First-principles data

Crystal, Symmetry, System, Functional, Remark, Result, measured
monoclinic RbCdAlTe₃, "C2/c, #15", temperature: 300, "Boltzmann equation in PET-MAD, on a structure that the potential relaxed and DFT didn't", -, "mean LTC at 300 K (phonon Boltzmann equation, machine-learned force field) 0.30 W m⁻¹ K⁻¹; lattice thermal conductivity (LTC) along the highest-LTC direction, MLFF-based BTE, 300 K 0.37 W m⁻¹ K⁻¹; lattice thermal conductivity along the least conductive direction at 300 K (BTE, machine-learned potential) 0.17 W m⁻¹ K⁻¹; max/min LTC anisotropy at 300 K (MLIP-BTE) 2.21; average isotopically pure lattice thermal conductivity at 300 K (BTE, machine-learning potential) 0.30 W m⁻¹ K⁻¹; average phonon linewidth-to-frequency ratio at 300 K from the Boltzmann transport equation with a machine-learned interatomic potential 6.38 %", -
hexagonal IrTa₃O₉, "P6₃22, #182", -, r2SCANh, -, E_f -2.6 eV per atom, -
Cu2AuPSe4, I-42m, (110) surface, r²SCAN, -, surface energy γ 0.3 J/m2, -
SnSiAs2, P2/m, -, r²SCAN, -, computed lowest direct bandgap 1.46 eV, -
Al2BiAs, I-42d, -, HSE06+D3, -, mean atomic volume 26 Å3/atom, -
gamma-CoV2O6, P-1, -, Boltzmann equation in r2SCAN+U, -, "proportion of κ_lat due to intermode phonon tunnelling at 300 K (Boltzmann transport, r²SCAN+U) 12.23 %; r2SCAN+U average phonon linewidth-to-frequency ratio at 300 K 1.9 %", -
orthorhombic ErCoB₄, "Pbam, #55", -, r²SCAN, -, bulk modulus K 208 GPa, -
CaGeO₃ perovskite, "Pnma, #62", -, r²SCAN, -, "lattice thermal conductivity along the most conductive direction at 300 K (BTE, r2SCAN) 9.28 W m⁻¹ K⁻¹", -
tetragonal MnCoAl₂, "P4/mmm, #123", -, r²SCAN, -, volumetric mass density 5.63 g/cm^3; formation energy with respect to competing phases 20 meV/atom; atomization energy per atom 4.19 eV per atom; density of states at the Fermi energy 0.33 per eV per atom, -
orthorhombic MgNiMnO₄, "Imma, #74", temperature: 300, "Boltzmann equation in PET-OMat, on a structure that the potential relaxed and DFT didn't", -, "proportion of lattice thermal conductivity due to interband phonon tunnelling at 300 K (Boltzmann transport, machine-learned interatomic potential) 3.65 %; relative contribution of four-phonon processes to the scattering of heat-carrying modes at 300 K, from the Boltzmann transport equation with a machine-learned potential 4.5 %; phonon mean free path at which the normalized cumulative κL reaches 0.5 (BTE with an MLFF, T = 300 K) 32.6 nm; a-axis lattice thermal conductivity at 300 K (BTE, machine-learned potential) 14.52 W m⁻¹ K⁻¹; κ_lat along the b axis at 300 K from the phonon Boltzmann equation with a machine-learned potential 9.35 W m⁻¹ K⁻¹; c-axis lattice thermal conductivity at 300 K from the Boltzmann transport equation with a machine-learned potential 9.68 W m⁻¹ K⁻¹", -
orthorhombic CrMnSi₄, "C222, #21", -, r²SCAN, the magnetic order is undecided, maximum on-site magnetic moment 1.60 μ_B; saturation magnetic polarisation Js 0.17 T; magnitude of the spin polarisation P at the Fermi energy 100 %; energy gain of the FM state over the most stable alternative spin configuration 0.2 meV per magnetic atom, -
CAsOF7, P-1, -, rev-vdW-DF2, -, magnetization M 0.0 μ_B/atom, -
orthorhombic BiCuSe₂, "Pnma, #62", "temperature: 600, bands: hse06, carriers: electrons, doping: 19", phonons at Γ and the response to a field (r2SCAN+rVV10), -, DC dielectric constant specified in the AMSET settings 29.3; effective POP energy 15 meV, -
orthorhombic InMoTe₂Br, "Pca2₁, #29", -, "r2SCAN+rVV10 with independent particles and HSE06's gap, at long wavelengths", -, IPA birefringence Δn(0) in the static limit 0.395; zero-frequency IPA refractive index n(0) 3.32, -
SiC3, F-43m, -, r²SCAN, -, computed band gap 0.8 eV, -
tetragonal LiMgGa, "P4/nmm, #129", -, r²SCAN, -, mean atomic volume 18 Å3/atom, -
orthorhombic Zr₃CuO, "Cmcm, #63", (131) slab, r²SCAN, -, surface energy γ 1.8 J/m2, -
baddeleyite-type NbON, "P2₁/c, #14", -, r2SCAN+rVV10, -, mean atomic volume 11 Å3/atom, volume = 10.65 Å³/atom (diffraction)
hexagonal Ta, "P6/mmm, #191", -, r²SCAN, -, E_f 0.1 eV per atom, -
rhombohedral In₃GaO₆, "R3, #146", "temperature: 300, carriers: electrons, doping: 19", r²SCAN, -, "AMSET peak σS² along the most favourable axis divided by σS² along the least favourable axis at equal n-type doping and 300 K 1.0; zT_max (n-type, 300 K, assumed κ_lat) 0.10; electron deformation potential 6.8 eV; ion-clamped dielectric constant passed to AMSET 4.4; DC dielectric constant specified in the AMSET settings 13.1; effective POP energy 69 meV", -
tetragonal PrHg₆, "P4/mmm, #123", (001) slab, r²SCAN, -, work function φ 3.6 eV, -
Mg8CuAg7Sb8, C2, -, r2SCAN+rVV10, -, shear modulus 19 GPa; modulus of elasticity in tension 52 GPa, -
hexagonal WC, "P6̄m2, #187", -, r²SCAN, -, magnetization M 0.0 μ_B/atom, -
monoclinic Nb₅V₄O₁₂, "Pm, #6", -, r2SCAN+DMFT at 600 K with no U on the anions, -, "DMFT optical spectral weight below 0.5 eV relative to band theory 12 %; light transmittance τv (metal film, thickness 10 nm, DMFT) 55 %; fraction of incident solar energy absorbed by the flat metal surface in DMFT 72 %; optical absorption coefficient α at λ = 633 nm (DMFT) 20.4 per μm; reflectance at a wavelength of 633 nm from dynamical mean-field theory 28 %; paramagnetic band gap in the DMFT optical calculation 0.0 eV", -